First-principles data

compound  symmetry  experiment  method  result
β-MnO2  -  -  a Pourbaix diagram (r2SCAN+U, with tabulated energies of ions and oxides)  peak proportion of atoms other than oxygen and hydrogen passing into solution or the gas phase in the 1.23 to 1.8 V window at pH 0 100 %; volume ratio of oxygen-containing solid products to the parent phase at its least stable potential between 1.23 and 1.8 V at pH 0 0.0; maximum Pourbaix decomposition energy at pH 0 from 1.23 to 1.8 V 0.23 eV atom⁻¹
CoSr2H6  Fm-3m  -  r²SCAN  density ρ 3.94 g/cm^3; cohesion energy 3.05 eV atom⁻¹; DOS at the Fermi level 0.11 per eV per atom
K2Se2  P-62m  -  DD-r2SCANH with spin-orbit coupling  theoretical band gap Eg 2.73 eV
KCsAs2O6  P21  -  r²SCAN  density ρ 3.56 g/cm^3; energy above the convex hull of competing phases 10 meV atom⁻¹; cohesion energy 4.09 eV atom⁻¹
Ga2NiLa  Cmmm  -  r²SCAN  magnetization M 0.00 μB per atom
FeTe  Cmme  -  r2SCAN+rVV10  magnetization M 0.00 μB per atom
V2Hf2ScF15  R3c  -  r2SCAN+U  bulk elastic modulus 9 GPa
NiFe3As4  P21/m  -  r²SCAN  formation energy -0.13 eV atom⁻¹
Sr2PO3F3  Cc  -  G₀W₀@r2SCAN  theoretical Eg,dir − Eg (G0W0, no excitonic effects) 0.27 eV
Sr2XeO6  P21/c  -  GGA-PBE  formation energy -1.01 eV atom⁻¹
TlRb5O4  Pmmn  -  r²SCAN  density ρ 4.69 g/cm^3; energy above the convex hull of competing phases 32 meV atom⁻¹; cohesion energy 2.89 eV atom⁻¹
LaSi2  P6/mmm  LaSi2 (ThSi2 type, I41/amd): density = 5.17 g/cm³  r²SCAN  density ρ 4.98 g/cm^3; energy above the convex hull of competing phases 33 meV atom⁻¹; cohesion energy 5.09 eV atom⁻¹; DOS at the Fermi level 0.69 per eV per atom
VBiO4  P2/c  -  GGA-PBE  magnetization M 0.00 μB per atom
ZnPb2F6  Cmce  -  HSE  theoretical smallest direct gap 6.09 eV
HgCsCl3  C2/c  -  r2SCAN+rVV10  formation energy -1.49 eV atom⁻¹
RuPSe  P21/c  -  GGA-PBEsol  theoretical smallest direct gap 0.89 eV
HgHI  P4/nmm  -  HSE  theoretical smallest direct gap 3.95 eV
beta-CaB2H8  P42/m  CaB2H8 (phase not stated): density = 1.069 g/cm³  HSE  theoretical smallest direct gap 6.80 eV; density ρ 1.13 g/cm^3; energy above the convex hull of competing phases 11 meV atom⁻¹
Ni2SiP3  Pm  -  r²SCAN  formation energy -0.36 eV atom⁻¹
Al2HgO4  P212121  -  r²SCAN  magnetization M 0.00 μB per atom
Ag2PS3  P-31m  Ag2PS3 (P212121): volume = 20.21 Å³/atom (diffraction)  r2SCANh  mean atomic volume 19.8 A^3/atom
Ni3Ti4  P6/mmm  -  r²SCAN  formation energy -0.32 eV atom⁻¹
BaLa2O4  R-3m  -  r2SCAN+rVV10  formation energy -3.48 eV atom⁻¹
Ru2MgCeB8  Amm2  -  r²SCAN  mean atomic volume 10.0 A^3/atom
CeCrOsO6  P-31c  -  r2SCAN with spin-orbit coupling in second variation  r2SCAN m_orb at the site with the largest local moment -0.031 μ_B
Ga3FeO6  Cm  -  r²SCAN  highest magnetic moment on any atom 3.79 μ_B; spontaneous magnetization 0.00 T; energy of the lowest non-ferromagnetic order relative to the ferromagnetic state -84 meV per magnetic atom
PbMg(CO3)2  R-3c  -  r²SCAN  bulk elastic modulus 91 GPa
BiAcRa2O6  R-3  -  r2SCANh  theoretical band gap Eg 3.45 eV
Cr3K4F12  P4/mmm  -  r2SCAN+U  formation energy -3.04 eV atom⁻¹
In4PdSr  Cmcm  -  r²SCAN  mean atomic volume 24.7 A^3/atom
LiKSiF6  P312  -  r2SCANh  magnetization M 0.00 μB per atom
CaSc2HfO6  P21  -  r²SCAN  density ρ 5.64 g/cm^3; cohesion energy 7.03 eV atom⁻¹